Computed values

DFT-r2SCAN gives Ca2Zn12Ga5 (space group R-3m, #166) a volume of 16.5 Å^3/atom. r2SCAN+U predicts that Li3Cu4CoO8 (space group C2/m) has a volume of 8.9 Å^3/atom. r2SCAN+rVV10 predicts that Rb3NaCe2Se6 (space group C2/m, #12) has a volume of 31.4 Å^3/atom. DFT-r2SCAN gives Mn4Sb3Te (space group P-6m2, #187) a volume of 22.6 Å^3/atom. DFT-r2SCAN predicts that ZnTiAs2O6 (space group Pm) has a volume of 13.6 Å^3/atom. DFT-r2SCAN gives Pd4AgGa (space group Cmmm, #65) a volume of 15.1 Å^3/atom. DFT-r2SCAN gives Sc2TaB6 (space group P6/mmm, #191) a volume of 9.6 Å^3/atom. DFT-r2SCAN predicts that Sr2FePt4Ge3 (space group P-4m2, #115) has a volume of 19.4 Å^3/atom. DFT-r2SCAN predicts that ScPt9Al2 (space group P4/mmm) has a volume of 15.1 Å^3/atom. r2SCAN+rVV10 gives Ba2LuS3Br (space group P4/nmm, #129) a volume of 29.9 Å^3/atom. DFT-r2SCAN gives Cr4CP2 (space group P-62m, #189) a volume of 11.8 Å^3/atom. In experiments on K2Mg2(SO4)3 (P213), the volume is 12.84 Å³/atom (diffraction). DFT-r2SCAN predicts that K2Mg2(SO4)3 (space group P213, #198) has a volume of 12.9 Å^3/atom.